{"formula": "copper aluminum ditelluride", "sg": "I4̄2d, no. 122", "case": "r2SCAN+rVV10 optimized structure", "xc": "r2SCAN0", "theoretical VBM–CBM gap [eV]": 3.12, "expt.": "band gap = 2.06 eV"}
{"formula": "tellurium tetrachloride", "sg": "C2/c, no. 15", "xc": "B3LYP", "remark": "it relaxed far from the starting structure", "theoretical VBM–CBM gap [eV]": 4.63}
{"formula": "alpha-manganese(III) oxide", "sg": "Pbca, no. 61", "xc": "revPBE+D3", "remark": "D3 may have made this false", "theoretical VBM–CBM gap [eV]": 0.09, "expt.": "Mn2O3 (ζ, perovskite, P-1): band gap = 0.45 eV (direct)"}
{"formula": "SrCd₂Sb₂", "sg": "P3̄m1, no. 164", "case": "r2SCAN+rVV10 optimized structure", "xc": "HSE06 with spin-orbit coupling", "theoretical VBM–CBM gap [eV]": 0.40}
{"formula": "iron trigallide", "sg": "P4₂/mnm, no. 136", "case": "structure relaxed at the r²SCAN level", "xc": "r2SCAN0", "theoretical VBM–CBM gap [eV]": 1.77}
{"formula": "orthorhombic arsenic pentoxide", "xc": "rVV10", "theoretical VBM–CBM gap [eV]": 1.44}
{"formula": "monoclinic KClO3", "sg": "P21/m", "xc": "r2SCAN0", "theoretical VBM–CBM gap [eV]": 8.43, "expt.": "band gap = 8.0 eV (reflection and photoemission yield spectra)"}
{"formula": "alpha-bismuth triborate", "sg": "C2, no. 5", "xc": "HSEsol", "theoretical VBM–CBM gap [eV]": 5.34, "expt.": "band gap = 4.55 eV (single crystal)"}
{"formula": "epsilon-FeSi", "sg": "P213", "case": "on the r2SCAN structure", "xc": "PBEsol+DMFT at 600 K with a fixed double counting, paramagnetic", "theoretical VBM–CBM gap [eV]": 0.00, "expt.": "band gap = 0.05 eV (B20, at low temperature, approximate)"}
{"formula": "Tl₂CeP₂S₇", "sg": "P2₁/c, no. 14", "case": "r2SCAN+rVV10 optimized structure", "xc": "DFT-HSE06", "theoretical VBM–CBM gap [eV]": 3.13}
{"formula": "orthorhombic LuFeO₃", "case": "structure from r2SCAN with a Hubbard U correction", "xc": "HISS", "theoretical VBM–CBM gap [eV]": 4.70, "expt.": "band gap = 2.06 eV (orthorhombic perovskite, powder, UV-vis absorbance)"}
{"formula": "Na₆Si₃OS₈", "sg": "P2₁/c, no. 14", "xc": "r2SCANh", "theoretical VBM–CBM gap [eV]": 4.73, "expt.": "Na6Si3OS8 (monoclinic): band gap = 3.57 eV"}